DFT results

DFT (PBEsol) predicts that the (101) surface of barium cobalt arsenide (BaCo$_6$As$_4$) (I4/mmm, #139) (3.7 Å slab) (remark: doubtful) has a mean nearest-neighbor separation of 2.364 Å, a z$_{max}$ − z$_{min}$ of the slab's atomic positions of 4.590 Å and a minimum distance between any two atoms of 2.219 Å. r2SCAN meta-GGA predicts that Fe substituting for Co (3-fold site) in Rb5Co2O4 (P-1) (1 in 8) has an a of 6.963 Å, a b of 9.252 Å, a lattice constant c of 9.586 Å, a mean dopant–neighbour distance over the 3 closest atoms of 1.870 Å and a change in cell volume per atom of 0.350 %. BEEF-vdW gives a neutral O interstitial (O$_{\mathrm{i}}$) in manganese oxide (MnO$_2$) (Pnnm, #58) (supercell size: 24 atoms) a mean density of states in a window of roughly ±0.4 eV centred on E$_F$ of 0.214 states/eV per atom, a net magnetic moment of the simulation cell (spin only) of 0.030 μ_B and a maximum site-projected spin moment of 2.522 μ_B. HSE06+D3(BJ) predicts that Zr4I4BrCl3 (P1) has a volume of 26.8 A^3/atom. r2SCAN meta-GGA predicts that the (11$\bar{2}$0) surface of lithium calcium gallium fluoride (LiCaGaF$_6$) (P312, #149) (7.6 Å slab) has a theoretical E$_g$ of 6.12 eV. r2SCAN meta-GGA predicts that a substitutional Cl impurity at the S site (Cl$_{\mathrm{S}}$) in lithium mercury thallium sulfide (LiHg$_2$TlS$_4$) (I$\bar{4}$2m, #121) (substitution level 1/16) has a theoretical maximum bandgap in the neighbourhood of the Fermi energy of 0.620 eV and a theoretical HOMO-LUMO gap of 0.000 eV. HSE06 hybrid DFT gives the (110) surface of MnNi2Ga3 (P4/mmm) (5.8 Å film) a mean density of states in a window of roughly ±0.2 eV centred on E$_F$ of 0.329 states/eV per atom and a maximum site-projected spin moment of 4.361 μ_B. TM predicts that a neutral Ba vacancy in Ba2Au4AgSi3 (P-4m2) (30-atom cell) has a mean density of states in a window of roughly ±0.4 eV centred on E$_F$ of 0.441 states/eV per atom. HSE06 hybrid DFT predicts that a substitutional Al impurity at the Ge site (Al$_{\mathrm{Ge}}$) (site 2 of 4) in zirconium copper germanide (Zr$_2$CuGe$_4$) (Cmcm, #63) (12.5% Al-doped) has a mean density of states in a window of roughly ±0.4 eV centred on E$_F$ of 0.275 states/eV per atom. PBEsol+D3 gives rubidium indium bromide (Rb$_2$InBr$_5$) (P4/mmm, #123) an enthalpy of formation of -1.74 eV per atom. DFT (PBEsol) predicts that the (100) surface of CuFeO$_3$SSr$_2$ (P4/nmm, #129) (9.6 Å slab) has an electron work function of 3.37 eV. DFT (PBEsol) predicts that a neutral N vacancy in HfZrN2 (Pmmn) (32-atom cell) has a mean density of states in a window of roughly ±0.4 eV centred on E$_F$ of 0.301 states/eV per atom. DFT (PBEsol) gives D024 TiPt3 (P63/mmc) a mean density of states in a window of roughly ±0.4 eV centred on E$_F$ of 0.553 states/eV per atom. r2SCAN+SOC gives the (10$\bar{1}$0) surface of Sr-Rh compound SrRh$_2$ (P6$_3$/mmc, #194) (9.3 Å slab) a mean density of states in a window of roughly ±0.2 eV centred on E$_F$ of 1.014 states/eV per atom. optB86b-vdW predicts that the (10-10) surface of YPd2Sn (P63/mmc) (11.8 Å film) has an electron work function of 3.79 eV. MACE-MPA-0 (machine-learned potential) predicts that the Sc-Ir-Zn compound Sc$_5$IrZn$_4$ (P4/mmm, #123) has a Voigt–Reuss–Hill shear modulus of 43.51 GPa, a VRH Young's modulus of 109.2 GPa, a stiffness matrix element C11 of 105.2 GPa, a stiffness matrix element C12 of 63.66 GPa, a stiffness matrix element C13 of 55.04 GPa and a stiffness matrix element C33 of 109.7 GPa. r2SCAN meta-GGA predicts that LaY2BiTe2 (C2/m) has an a of 7.772 Å, a b of 13.45 Å, a lattice constant c of 4.455 Å, a density of 6.796 g/cc, a mean nearest-neighbor separation of 3.125 Å and an average bond length from Y to its 6 closest atoms of 3.140 Å. HSE06 hybrid DFT gives a substitutional Si impurity at the Sb site (Si$_{\mathrm{Sb}}$) (next to 2 Sb and 4 Sn) in tin antimonide (SnSb$_3$) (Pmm2, #25) (substitution level 1/24) (remark: doubtful: the cells may differ in a second way, such as a distortion that only some of them made, so their differences needn't come from the stated change) a mean density of states in a window of roughly ±0.4 eV centred on E$_F$ of 0.372 states/eV per atom. PBEsol+DMFT gives a substitutional Na impurity at the Ni site (Na$_{\mathrm{Ni}}$) in Cu3Au-type Ni$_3$Pt (substitution level 1/24) a largest paramagnetic-state d-shell local moment at long times of 0.469 μ_B and a largest equal-time local magnetic moment of any d shell of 1.064 μ_B. vdW-DF-C09 gives the (110) surface of AuLa$_2$OP$_2$ (C2/m, #12) (11.9 Å slab) (remark: doubtful: it includes the strain energy of another functional's geometry) a surface energy γ of 1.43 J/m2. TPSSh predicts that Se substituting for Ru in Ba2LaRuO6 (R-3) (1 in 4) (remark: not the ground state) has a net magnetic moment of the simulation cell (spin only) of 4 μ_B and a maximum site-projected spin moment of 0.953 μ_B. HSE06 hybrid DFT gives the (110) surface of Ca-Au-Ga compound Ca$_2$AuGa (Fm$\bar{3}$m, #225) (7.6 Å slab) (remark: doubtful) a mean density of states in a window of roughly ±0.2 eV centred on E$_F$ of 0.582 states/eV per atom. r2SCAN+rVV10 gives SnGeAs4Te8 (C2/m) an enthalpy of formation of -0.03 eV per atom. LAK gives a substitutional P impurity at the Mg site (P$_{\mathrm{Mg}}$) in ilmenite-type GeMgO$_3$ (R$\bar{3}$, #148) (substitution level 1/8) a theoretical maximum bandgap in the neighbourhood of the Fermi energy of 1.841 eV and a theoretical HOMO-LUMO gap of 1.047 eV. When undoped GeMgO3 (Pbca) is measured, the optical gap is 5.68 eV (polycrystal, 295 K, diffuse reflectance). MACE-MPA-0 (machine-learned potential) gives the Co-Ag-Al compound CoAg$_2$Al$_2$ (R3m, #160) (remark: without LO-TO splitting) a maximum zone-center phonon frequency (no LO-TO splitting) of 240 1/cm. r2SCAN meta-GGA gives zirconium titanium nitride (ZrTiN) (Pmn2$_1$, #31) an enthalpy of formation of -1.39 eV per atom. DFT (PBEsol) predicts that the (100) surface of vanadium molybdenum nitride (VMoN) (P4/nmm, #129) (7.2 Å slab) has a net magnetic moment μ of 0.11 Bohr magnetons per atom. r2SCAN+D3(BJ) predicts that ordered Cd$_{0.375}$Hg$_{0.625}$O (P1, #1) has an average bond length from Cd to its 2 closest atoms of 2.302 Å. DFT (PBEsol) predicts that a neutral B interstitial (B$_{\mathrm{i}}$) in BCl$_2$CsO$_3$Zn$_2$ (R32, #155) (supercell size: 36 atoms) has a net magnetic moment of the simulation cell (spin only) of 1 μ_B and a maximum site-projected spin moment of 0.103 μ_B. DFT (PBEsol) gives a (010) film of RbAg2Cl3 (about 8 Å thick (on the ordered crystal's own axes), with Na for the outermost Ag) a theoretical E$_g$ of 2.96 eV. HSEsol predicts that yttrium lutetium oxide (YLuO$_3$) (R$\bar{3}$, #148) has a theoretical E$_g$ of 5.89 eV. HISS+SOC gives ordered Mg$_{0.25}$Cd$_{0.625}$Zn$_{0.125}$S (Cm, #8) a theoretical maximum bandgap in the neighbourhood of the Fermi energy of 3.210 eV and a theoretical HOMO-LUMO gap of 3.210 eV.